Fe14AlSi (#123) was studied in DFT (r2SCAN), where its net magnetization equals 2.29 Bohr magnetons per atom.

Ba2NiWO6 (#225) was studied in r²SCAN+U+rVV10, where its theoretical density equals 7.79 g/cm^3 and its energy relative to competing phases equals -40 meV atom⁻¹.

Ga3O3N (#44) was studied in DFT (r2SCAN), where its K0 equals 212 GPa.

Within DFT (r2SCAN), Ag2CdGeTe4 (#82) is found to have a theoretical density of 5.85 g/cm^3, an energy relative to competing phases of -5 meV atom⁻¹ and a cohesive energy Ec of 2.69 eV/atom.

BaErAl3SiO3N4 (P63mc) was studied in the study of doping limits (r²SCAN+rVV10, against HSE06's band edges), where its n-type doping limit (E_CBM − EF) equals 1.10 eV and its Fermi-level limit for hole doping, measured upward from the top of the valence band equals 1.35 eV.

Ba7SnNb4V4O24 (#5) was studied in hybrid DFT (HSE06), where its theoretical density equals 6.45 g/cm^3 and its energy relative to competing phases equals 30 meV atom⁻¹.

KNaLaNbO5 (P4/nmm) was studied in DFT (r2SCAN), where its theoretical density equals 4.47 g/cm^3, its energy relative to competing phases equals -23 meV atom⁻¹ and its cohesive energy Ec equals 5.87 eV/atom.

Within DFT (r2SCAN), mullite-type BiMn2O5 is found to have a K0 of 149 GPa. Measurements on it find a bulk modulus of 138 GPa (synchrotron powder XRD in diamond anvil cell).

AgSb2F12 (#2) was studied in r²SCAN+rVV10, where its sliding energy barrier equals 9.42 meV Å⁻² and its sliding barrier ΔE_slide (larger value if there are two inequivalent gaps) equals 9.42 meV Å⁻².

Within r²SCANh, Zn7Sn(O2)8 (R-3) is found to have an E_f of -0.78 eV/atom.

Sc3Ni4Al (R-3m) was studied in DFT (r2SCAN), where its K0 equals 128 GPa.

GeAsSe (#52) was studied in r²SCAN+D4, where its K0 equals 26 GPa.

Within DFT (r2SCAN), W17O47 (#10) is found to have a theoretical density of 7.49 g/cm^3, an energy relative to competing phases of -2 meV atom⁻¹, a cohesive energy Ec of 6.51 eV/atom and a density of states at the Fermi level of 0.17 per eV per atom.

Within DFT (PBEsol), the Ba11Sr4PdO16 (310) surface (#139) (remark: perhaps lowered by a distortion) is found to have a surface formation energy of 0.44 J/m^2.

Within r²SCAN+rVV10, the Ta3Sn (210) surface (#223) is found to have a vacuum work function of 4.41 eV.

Within hybrid DFT (HSE06), HgZn2S3 (#9) is found to have a valence band complexity factor Nv*K* from HSE06 of 1.8, a HSE06 hole effective mass along the lightest direction of 0.57 m0, a HSE06 hole effective mass along the heaviest direction of 1.28 m0, a smallest HSE06 direct gap between the top two valence bands near the band edge of 0.02 eV, an assured HSE06 complexity factor for holes of 1.8 and an assured valence-band density of states effective mass at the HSE06 level of 1.26 m0.